We ran HSE06 on Cd2ZnTe3 in C2 and found that its cell volume per atom is 33.1 Å³ per atom.
When IrRhZnSi in F-43m is calculated with PBEsol, the cell volume per atom is 12.9 Å³ per atom.
We ran r2SCAN on CaBiSe2Br in C2/m and found that its cell volume per atom is 30.7 Å³ per atom.
When Cd3S2Te in P3m1 is calculated with PET-OMat-S (machine-learned potential), the cell volume per atom is 29.3 Å³ per atom.
We ran SevenNet-l3i5 (machine-learned potential) on Cd4Si3GeP4As4 in P1 and found that its cell volume per atom is 23.7 Å³ per atom.
We ran r2SCAN on CsRbMnI6 in F-43m and found that its cell volume per atom is 41.5 Å³ per atom.
When Ca3Ga2Ge2 in Immm is calculated with PBEsol, the cell volume per atom is 23.4 Å³ per atom.
When Mg3PdAl3SnGe in P-6 is calculated with PBEsol, the cell volume per atom is 18.6 Å³ per atom.
We ran r2SCAN+D3(BJ)-ATM on Rb2TiF5 in Immm and found that its cell volume per atom is 18.5 Å³ per atom.
We ran MACE-MPA-0 (machine-learned potential) on NbCoSi in R-3m and found that its cell volume per atom is 15.1 Å³ per atom.
We ran PBEsol on Sc2GaF9 in P-3m1 (remark: doubtful: two programs disagree under PBEsol) and found that its cell volume per atom is 15.3 Å³ per atom.
We ran PET-MAD-S 1.6 (machine-learned potential) on Rb3KCl8 in P1 and found that its cell volume per atom is 35.0 Å³ per atom.
When Sc3ZrPd2 in P4/mmm is calculated with PET-OMat-S (machine-learned potential), the cell volume per atom is 20.0 Å³ per atom.
We ran rVV10 on Pt3TeSe5 in R3 and found that its cell volume per atom is 22.6 Å³ per atom.
When Sn3PbO8 in Pm is calculated with PBEsol, the cell volume per atom is 12.1 Å³ per atom.
When LiAlSiGeO6 in P2 is calculated with LDA, the cell volume per atom is 13.8 Å³ per atom.
We ran PBEsol on Li3MgRh4Zn4 in Cm and found that its cell volume per atom is 13.2 Å³ per atom.
When CuAlF6 in R-3 is calculated with PBEsol, the cell volume per atom is 10.9 Å³ per atom.
When Ga2TeSe in Pnma is calculated with rVV10, the cell volume per atom is 29.2 Å³ per atom.
When Zr4CSb2As in P-3m1 is calculated with PBEsol, the cell volume per atom is 19.5 Å³ per atom.
We ran PBEsol on CoTeO3 in Pnma (remark: not the ground state) and found that its cell volume per atom is 11.5 Å³ per atom.
When MgPdAu6 in Fmmm is calculated with EAM (force field), the cell volume per atom is 17.0 Å³ per atom.
When Cr2Mn3Al in P4/mmm is calculated with r2SCAN, the cell volume per atom is 11.2 Å³ per atom.
When Cs2Au4AsP in Amm2 is calculated with PBEsol, the cell volume per atom is 31.6 Å³ per atom.
When Ba2Ta15O32 in R-3 is calculated with MACE-MPA-0 (machine-learned potential), the cell volume per atom is 13.1 Å³ per atom. When it is measured, the volume is 12.61 Å³/atom (diffraction).
When HgS in C2 is calculated with r2SCAN+D3(BJ), the cell volume per atom is 24.1 Å³ per atom. In the lab, HgS (F-43m) shows a volume of 25.05 Å³/atom (diffraction).
When Y4HfCN4 in I4/m is calculated with r2SCAN, the cell volume per atom is 14.2 Å³ per atom.
We ran PBEsol on Hf2PtGe2 in C2/m and found that its cell volume per atom is 17.4 Å³ per atom.
When FrAgSnCl2F4 in C2 is calculated with HISS, the cell volume per atom is 26.1 Å³ per atom.
When Cd2Hg3S2Te3 in Cm is calculated with Stillinger-Weber (force field), the cell volume per atom is 29.9 Å³ per atom.
We ran PBEsol on Tl2TeCl2Br4 in C2/m and found that its cell volume per atom is 30.7 Å³ per atom.
We ran PBEsol on YRu2GeSi in I4mm and found that its cell volume per atom is 16.8 Å³ per atom.